Computed values

AgNb2 (I4/mcm, tetragonal) (with the lattice vectors of Nb2Pd) was studied in BEEF-vdW (remark: doubtful: the average over energy may be far from the value at the Fermi level itself, and can even change the other way), where its electronic DOS in a window of about ±0.2 eV centered on the Fermi energy equals 1.212 states/eV per atom.

BaCu2Ni3 (P6/mmm, hexagonal) was studied in r²SCAN, where its calculated energy band gap equals 0.0 eV.

Within MACE-MPA-0 (machine-learned potential), Cu2O3Sr (Pmmn, orthorhombic) (uniaxial strain ∥ [001]: -1.5%) is found to have a strain energy E_s of 0.910 meV per atom and a σ (uniaxial, tension positive) of -1.427 GPa.

cubic zirconium monoxide was studied in MS0, where its mean atomic volume equals 12 Å3/atom. In experiments on ZrO (Fm-3m), the volume is 12.33 Å³/atom (diffraction).

Mg2AgGaS4 (I-42m) was studied in PET-MAD-S 1.6 (machine-learned potential) (remark: without LO-TO splitting), where its ω_max(Γ) equals 351 cm⁻¹.

Within LDA, Cu2GeS3TeZn (Cm, monoclinic) is found to have a formation energy from the elements of -0.4 eV atom⁻¹.

Ag7CuGe (Imm2, orthorhombic) was studied in HSE06, where its mean atomic volume equals 17 Å3/atom.

Within HSE12s, Cu2CdGeSSe3 (Cm) is found to have a calculated E_g^dir of 1.244 eV.

Within r²SCAN+SOC, ScZr2 (I4/mmm, tetragonal) (remark: doubtful) is found to have a mean Fermi speed of 2.417 10⁵ m/s.

SSe2Te3Zn6 (P3m1, trigonal) was studied in PET-OMAD-S (machine-learned potential) (remark: without LO-TO splitting), where its ω_max(Γ) equals 304 cm⁻¹.

HfVPt2 (Imma) was studied in AM05, where its mean atomic volume equals 16 Å3/atom.

Within PBEsol, AcScSeO6 (P312) is found to have an electron effective mass of 0.56 m₀.

Within r²SCAN, Al3Ba3Ge2O14Sb (P321, trigonal) is found to have an electron effective mass of 0.44 m₀.

C3Si3Sn2 (Pm, monoclinic) was studied in PET-OMat-S (machine-learned potential), where its wavenumber of the lowest-lying optical phonon at the Brillouin zone centre (negative if imaginary) equals 66.74 cm⁻¹.

In3NP2Sc6 (C2/m, monoclinic) was studied in PBEsol, where its formation energy from the elements equals -1.0 eV atom⁻¹.

W2Co3Al (Cmmm) (-2.4% biaxial strain in the (001) plane) was studied in r²SCAN (remark: without LO-TO splitting), where its ω_max(Γ) equals 463 cm⁻¹.

IrRh (R-3m, rhombohedral) was studied in PET-OMAD-S (machine-learned potential), where its mean atomic volume equals 14 Å3/atom.

Within MACE-MPA-0 (machine-learned potential), ordered Ga0.2Al0.8As (I-4, tetragonal) is found to have a mean atomic volume of 23 Å3/atom.

PSe4Y (P-1, triclinic) (under 0.5 GPa pressure) was studied in TASK, where its calculated E_g^dir equals 2.308 eV.

BrI3Sn (P2_1, monoclinic) was studied in rVV10 (remark: doubtful), where its harmonic mean of the directional hole effective masses equals 1.279 m₀.

Within optPBE-vdW, GeInNi (F-43m, cubic) is found to have a formation energy from the elements of -0.1 eV atom⁻¹.

Within r²SCAN, Br4CdCl2IrRb (C2, monoclinic) (biaxial ε_∥ = +1.2%, (100) plane) is found to have a lattice parameter a of 6.600 angstrom, a lattice constant b of 11.99 angstrom, a c-axis lattice parameter of 7.611 angstrom, a mass density of 4.318 g/cc, an average nearest-neighbor distance ⟨d_NN⟩ of 2.556 angstrom and a shortest Rb–neighbor distance in the first coordination shell of 3.247 angstrom.

cobalt(II) telluride (P6_3/mmc, hexagonal) was studied in r²SCAN (remark: without LO-TO splitting), where its ω_max(Γ) equals 226 cm⁻¹.

Within HSE06, HfNi (P2_1/m, monoclinic) is found to have an electronic DOS in a window of about ±0.2 eV centered on the Fermi energy of 0.445 states/eV per atom and a mean Fermi speed of 3.774 10⁵ m/s.